Calculated properties

According to DFT-PBE, a sheet of PbSnS2 (+1.5% biaxial strain in its plane) (remark: doubtful) has an electron band mass of 0.22 m₀.
At the MACE-MPA-0 (machine-learned potential) level, AuGaSe2 in P3m1 shows an elastic stiffness c44 of 6.48 GPa, a Poisson's ratio (Hill) of 0.422, a longitudinal wave speed c_L in a polycrystal of 2.878 km/s, a shear sound speed (polycrystalline) of 1.057 km/s and a Θ_D (elastic) of 120.1 K.
At the DFT (LDA) level, rhombohedral nickel subselenide in R32 (biaxially strained by -1% in the (0001) plane) shows a V/N of 14.2 Å^3/atom. When unstrained Ni3Se2 (R32) is measured, the volume is 15.21 Å³/atom (diffraction).
According to DFT (r2SCAN), GeO4W in Pnna has a calculated E_g of 1.42 eV.